First-principles data

WTeSe (space group Pnma) | r2SCAN, of the electrons alone, at long wavelengths | refr. index 3.468 | birefringence Δn 1.517
tantalum antimonide (Ta3Sb2) (space group R-3m, No. 166) | DFT-r2SCAN | crystal density 12.35 g/cm^3 | signed distance to the hull of all other phases (positive above) 108 meV per atom | E_coh per atom 5.88 eV per atom | DOS at E_F 0.56 per eV per atom
lithium orthoniobate (Li3NbO4) (space group Pmn21, No. 31), gap: G0W0 | the Bethe-Salpeter equation (on r2SCAN's bands) | BSE binding energy of the lowest singlet exciton 2.471 eV | E(first bright exciton) − E(S_1) 156 meV | energy spacing from the lowest singlet exciton (S_1) to the first nondark one 40 meV | total oscillator strength of the lowest bright exciton 0.17 per nm³ | lowest bright exciton oscillator strength for optimally polarised light 0.5 per nm³ | exciton singlet–triplet splitting 442.9 meV
Li7CaCu (space group P4mm) | DFT-r2SCAN | crystal density 1.32 g/cm^3 | signed distance to the hull of all other phases (positive above) 41 meV per atom | E_coh per atom 1.87 eV per atom | DOS at E_F 0.46 per eV per atom
lead thorium iodide (PbThI6) (space group P312, No. 149) | rev-vdW-DF2 | average volume per atom 45.2 Å³ per atom
cubic CdO2 (space group Pa-3) | DFT-r2SCAN | electron effective mass m* 2.51 m₀
indium(I) iodide (InI) (space group P63/mmc, No. 194) | HSE06+D3 | computed min. direct gap 1.24 eV | crystal density 5.12 g/cm^3 | signed distance to the hull of all other phases (positive above) 93 meV per atom [lab value: InI (Cmcm): density 5.3 g/cm³]
H2 O4 Rb1 Ta1 (space group P31m, No. 157) | DFT-r2SCAN | computed min. direct gap 4.22 eV
Ba1 Ge1 P2 S6 (space group P21, No. 4) | DFT-r2SCAN | maximum longitudinal piezoelectric stress coefficient 0.54 C m⁻² | highest longitudinal piezoelectric charge constant 17.4 pC/N | maximum longitudinal piezoelectric voltage coefficient 142.8 mV m/N | maximum shear-mode piezoelectric charge coefficient 19.2 pC/N | piezoelectric d coefficient for hydrostatic loading 5.3 pC/N | max. k_t² 6.0 %
Cl1 Li3 Mo3 Na4 O12 (space group P-43n, No. 218) | DFT-r2SCAN | crystal density 2.58 g/cm^3 | signed distance to the hull of all other phases (positive above) 28 meV per atom | E_coh per atom 4.90 eV per atom
lithium telluride (LiTe3) (space group Im-3m, No. 229) | r2SCAN+rVV10 | enthalpy of formation -0.43 eV per atom
nickel gallium silicide (Ni2GaSi3) (space group P-4m2, No. 115) | phonons alone in PBEsol, at 300 K | electron MFP at room temperature 21.5 nm
lead iodide (PbI2) (space group Pmmn, No. 59) | r2SCAN+rVV10 | enthalpy of formation -0.69 eV per atom [lab value: PbI2 (CdI2 type, P-3m1): formation enthalpy -41.85 kcal/mol (298 K)]
Na2SO4·H2O (space group P1, No. 1) | DFT-PBEsol | computed E_g 4.79 eV
SnGe2N4 (space group Fd-3m) | DFT-r2SCAN (remark: without LO-TO splitting) | maximum zone-center phonon frequency (no LO-TO splitting) 850 1/cm
BaTeS2 (space group P-421m), gap: HSE06, wavelength: 589, thickness: 500 | r2SCAN with independent particles and HSE06's gap, where absorption reaches 1 per μm (remark: 0.41 eV above the gap) | photon energy at which the absorption coefficient reaches 1 μm⁻¹ 2.46 eV
lithium tetrahydroberyllate (Li2BeH4) (space group Pmn21, No. 31) | DFT-r2SCAN | clamped-ion dielectric permittivity ε(∞) 2.80 | minimum optical phonon frequency at q = 0 160 1/cm | highest zone-centre phonon wavenumber with the longitudinal-optical (LO) correction 1801 1/cm | mean infrared-active phonon frequency 376 1/cm
cesium ruthenium platinum phosphide (CsRuPt3P2) (space group P4/nmm, No. 129) | DFT-PBEsol | net spin moment 0.00 Bohr magnetons per atom
RbSnF3 (space group R3c) | rev-vdW-DF2 | computed E_g 3.72 eV
Tl2HfSnSe4 (space group C2/c) | r2SCAN+rVV10 | crystal density 7.74 g/cm^3 | signed distance to the hull of all other phases (positive above) -4 meV per atom | E_coh per atom 4.10 eV per atom
MgMoN2 (space group P63/mmc) | DFT-r2SCAN | net spin moment 0.00 Bohr magnetons per atom
tungsten oxytetrachloride (WOCl4) (space group I4, No. 79) | rev-vdW-DF2 | net spin moment 0.00 Bohr magnetons per atom
TlAuBr4 (space group I4/mcm) | r2SCAN+rVV10 | average volume per atom 32.7 Å³ per atom
KTi2CO2 (space group P-3m1) | DFT-r2SCAN | minimum eigenvalue of the electron-phonon resistivity tensor ρ_e-ph at room temperature 23.18 micro-ohm cm | maximum-to-minimum directional resistivity ratio 87.60 | phonon-limited resistivity at 77 K from the Ziman formula (r2SCAN) 1.87 micro-ohm cm | r2SCAN phonon-limited TCR at room temperature 0.464 % per K | r2SCAN Drude scattering time τ at room temperature 10.1 fs | r2SCAN plasma frequency 3.74 eV
NaVWO6 (space group P-1) | DFT-r2SCAN | crystal density 5.07 g/cm^3 | signed distance to the hull of all other phases (positive above) 3 meV per atom | E_coh per atom 5.83 eV per atom
Ge2 I4 Te3 (space group P-3m1, No. 164) | r2SCAN+D4 | crystal density 5.36 g/cm^3 | signed distance to the hull of all other phases (positive above) 31 meV per atom
intermetallic Sr2CaGa6 (space group P6/mmm, No. 191) | DFT-r2SCAN | hyperbolic bandwidth 0.00 eV | metric chroma (C*) 16 | CIE 1976 lightness (L*) 74 | a* value 7 | b* value 14 | smallest principal value of ħω_p 2.86 eV
lutetium scandium rhodium carbide (Lu2ScRhC4) (space group Immm, No. 71) | DFT-r2SCAN | computed E_g 0.00 eV
Ca2BeSi3 (space group P3m1) | DFT-r2SCAN | net spin moment 0.00 Bohr magnetons per atom
I2 Te2 Th1 (space group C2/m, No. 12) | vdW-DF3-opt2 | average volume per atom 39.0 Å³ per atom [lab value: volume 39.44 Å³/atom (diffraction)]
thallium bismuth oxide (TlBiO2) (space group P2, No. 3) | DFT-HSE06 | computed E_g 2.40 eV
tin niobium oxide (SnNbO3) (space group R3m, No. 160) | DFT-r2SCAN | net spin moment 0.06 Bohr magnetons per atom